Experiment gives unstrained WS2 (2H, P63/mmc) a band gap of 1.35 eV. Within PBE0@PBE, tungsten disulfide in P63/mmc (+2% biaxial strain in the (0001) plane, other dimensions held) is found to have a calculated electronic band gap of 2.01 eV.

HfW2MoN4 in P-3m1 (+3% biaxial strain in the (10-10) plane, other dimensions held) was studied in AM05, where its density of states within about 0.2 eV of the Fermi energy equals 0.383 states/eV per atom.

Within DFT (PBE), ScAlN2 in P4/mmm (remark: without LO-TO splitting) is found to have a maximum zone-center phonon frequency (no LO-TO splitting) of 631 cm^-1.

As measured, BaMn2As2 (ThCr2Si2 type, I4/mmm) at ambient pressure has an ordered moment of 3.9 μB (for Mn). Within TPSS, BaMn2As2 in I4/mmm (at 20 GPa) is found to have a density of states within about 0.2 eV of the Fermi energy of 0.641 states/eV per atom, a spin polarisation of the electronic states near the Fermi level of -6.61 % and a largest single-site spin moment (m_max) of 1.803 μ_B.